Calculated properties

With r²SCAN, we obtain for Hf2RuOs (Fm-3m) an elastic shear modulus of 119 GPa and a Young's modulus of 302 GPa.
With r²SCAN, we obtain for the (001) facet of Ag2MgSSe3Si (Cm, monoclinic) (remark: may be polar) a surface energy of 1.0 J m⁻².
Calculations on the neutral O vacancy in AgC2F6O6S2 (P-1, triclinic) (O-rich) with r²SCAN+rVV10 yield a formation enthalpy of 2.2 eV.
Calculations on 1T-PdS2 (P-3m1, trigonal) with r²SCAN yield a ΔHf of -0.2 eV/atom. When PdS2 (Pbca) is measured, the formation enthalpy is -81 kJ/mol (298 K, thermochemical tables).